{"compound": "tetragonal Ba2TiSnO6", "space_group": "P4/mmm, #123", "method": "DFT (PBEsol)", "theoretical smallest direct gap [eV]": 2.934}
{"compound": "rhombohedral ordered SnS1.75Se0.25", "space_group": "R3m, #160", "system": "+1.2% axial strain in the [11-20] direction", "method": "DFT-LDA", "theoretical smallest direct gap [eV]": 0.723}
{"compound": "monoclinic HfSiO4", "space_group": "P2, #3", "method": "hybrid DFT (HSE06)", "theoretical smallest direct gap [eV]": 6.364}
{"compound": "monoclinic ordered Ge1.5Si1.5N4", "space_group": "C2, #5", "system": "+1% axial strain in the [100] direction", "method": "HSE06@PBE", "theoretical smallest direct gap [eV]": 4.304}
{"compound": "orthorhombic IrHf2VO8", "space_group": "Cmm2, #35", "system": "keeping the IrHf2NbO8 lattice", "method": "TPSS", "theoretical smallest direct gap [eV]": 0.309}
{"compound": "cubic KLaHf2O6", "space_group": "Fm-3m, #225", "method": "LDA+U", "theoretical smallest direct gap [eV]": 2.790}
{"compound": "monoclinic ordered Sn0.5Si0.5O2", "space_group": "P2, #3", "method": "revPBE+D3(BJ)", "theoretical smallest direct gap [eV]": 2.659}
{"compound": "TaNbO5", "space_group": "P2/m", "system": "+1.12% shear strain between [010] and [100]", "method": "HSE06@PBE", "theoretical smallest direct gap [eV]": 4.022}
{"compound": "β-Sn3N4", "space_group": "P63/m, #176", "method": "PBE0", "theoretical smallest direct gap [eV]": 2.097, "experiment": "Sn3N4 (γ, spinel, Fd-3m): band gap = 1.55 eV"}
{"compound": "LiBiO2", "space_group": "R-3m", "method": "DFT (PBEsol)", "theoretical smallest direct gap [eV]": 1.385}
{"compound": "hexagonal ordered W0.5Mo0.5S2", "space_group": "P-6m2, #187", "system": "under biaxial strain of +2% in the (0001) plane, other dimensions fixed", "method": "PBE+D3(BJ)", "theoretical smallest direct gap [eV]": 1.320, "experiment": "unstrained W0.5Mo0.5S2 (alloy, P63/mmc): smallest direct gap = 1.92 eV (80 K, reflectance)"}
{"compound": "tetragonal BaTiO3", "space_group": "P4mm", "system": "-1% biaxial strain in the (001) plane", "method": "DFT (r2SCAN)", "theoretical smallest direct gap [eV]": 2.890, "experiment": "unstrained BaTiO3 (tetragonal, P4mm): smallest direct gap = 3.13 eV (single crystal, 298 K, from k^2 extrapolation, optical absorption edge)"}